| compound | space group | system | functional | remark | result | lab value |
|---|---|---|---|---|---|---|
| PtTi2Zn | No. 99 | - | MACE-MPA-0 (machine-learned potential) | - | lowest zone-center optical phonon frequency (negative if imaginary) 120.6 cm-1 | - |
| diamond cubic silicon | No. 227 | (001) surface plane, 13.6 Å slab, dangling bonds saturated with H | HSE | - | calculated bandgap energy 1.67 eV | bulk Si (Fd-3m): band gap 1.1 eV (bulk) |
| GeO8SiZr2 | No. 10 | - | GGA-PBEsol | - | volume 10.7 Å³/atom | - |
| F2HLi | No. 166 | Cd_Li, 1 in every 16 substituted | SCAN | - | total spin magnetic moment of the cell 1 μB; largest single-site spin moment (m_max) 0.293 μB | - |
| BeCl2 (beryllium chloride) | No. 164 | two-dimensional (2D) nanosheet, 2-layer-thick film | MACE-MPA-0+D3(BJ) (machine-learned potential) | - | cleaving energy 0.24 J/m2 | - |
| BiHfPt | No. 107 | - | SevenNet-0 (machine-learned potential) | without LO-TO splitting | highest-frequency Γ mode without LO–TO splitting 137 cm-1 | - |
| Co2B (dicobalt boride) | No. 140 | (101) surface plane, 4.8 Å thin film | GGA-PBEsol | - | DOS near EF (about ±0.2 eV) 1.252 states/eV per atom; spin polarisation near the Fermi level -66.23 %; largest single-site spin moment (m_max) 1.162 μB | - |
| ClPRb4 | No. 31 | (100) surface plane, 10.7 Å thin film | GGA-PBE | - | ionization potential 1.01 eV | - |
| cubic perovskite potassium zinc fluoride | - | - | r2SCAN+D3(BJ) | - | static dielectric constant 8.1 | static permittivity 8.6 (single crystal, infrared reflectivity at room temperature) |
| PZnZr | No. 157 | S_P (next to 3 Zn and 6 Zr), 1 in every 9 substituted | GGA-PBE | - | a-axis length 6.772 Å; unit-cell parameter c 3.682 Å; mean dopant–neighbour distance over the 9 closest atoms 2.728 Å; change in average atomic volume 0.501 % | - |
| Co2EuSi2 | No. 139 | (101) surface plane, 7.3 Å thin film | GGA-PBE | - | vacuum work function 4.48 eV | - |
| Hf2O8SnZr | No. 121 | - | revPBE | - | CBM effective mass 0.91 mₑ | - |
| TaTe2 (tantalum ditelluride) | No. 194 | Se_Te, 1 in every 16 substituted | PBE+D3(BJ) | doubtful: the cells may differ in a second way, such as a distortion that only some of them made, so their differences needn't come from the stated change | DOS near EF (about ±0.4 eV) 0.603 states/eV per atom | - |
| Cl2Cs3I2K | No. 139 | - | GGA-PBEsol | - | CBM effective mass 0.39 mₑ | - |
| AlAs3Ga2 | No. 156 | - | GGA-PBE | - | a-axis length 4.061 Å; unit-cell parameter c 9.943 Å | - |
| Cd2SSeTe2Zn2 | No. 25 | - | r2SCAN+rVV10 | doubtful: it includes the strain energy of another functional's geometry | mixing energy relative to Cd4SSeTe2 and Zn4SSeTe2 in the Pmm2 structure 13.76 meV atom⁻¹ | - |
| GeHf2N8Si3 | No. 6 | - | HSE06@PBE | - | calculated bandgap energy 3.38 eV | - |
| Mg3P2 (magnesium phosphide) | No. 164 | (11-20) surface plane, 8.3 Å thin film | HSE06@PBE | - | calculated smallest direct gap 1.618 eV | bulk Mg3P2 (Ia-3): band gap 1.6 eV (approximate value) |
| TiVMnFe | P4mm | - | GGA-PBEsol | doubtful | DOS near EF (about ±0.2 eV) 0.285 states/eV per atom | - |
| demicheleite-(I) (bismuth sulfoiodide) | - | Te_I, 1 in every 8 substituted | rev-vdW-DF2 | - | total spin magnetic moment of the cell 0.998 μB; largest single-site spin moment (m_max) 0.364 μB | - |
| Cd3Zn3SSe5 | P3m1 | neutral S-on-Se antisite (site 2 of 5), 36-atom cell | GLLB-SC | - | calculated largest energy gap near the Fermi level 1.612 eV; calculated gap between the highest occupied and lowest unoccupied levels 1.612 eV | - |
| CoGeRuSi | No. 4 | (001) surface plane, 14.1 Å thin film | GGA-PBEsol | - | DOS near EF (about ±0.2 eV) 0.666 states/eV per atom; spin polarisation near the Fermi level -14.64 %; largest single-site spin moment (m_max) 0.829 μB | - |
| GaS (gallium(II) sulfide) | - | S_Ga (q = 0) in a sheet, simulation box of 36 atoms | GGA-PBE | doubtful | ionization potential 6.07 eV | - |
| Au2CdGe2Na | No. 44 | (100) surface plane, 8.6 Å thin film | GGA-PBE | - | vacuum work function 3.94 eV | - |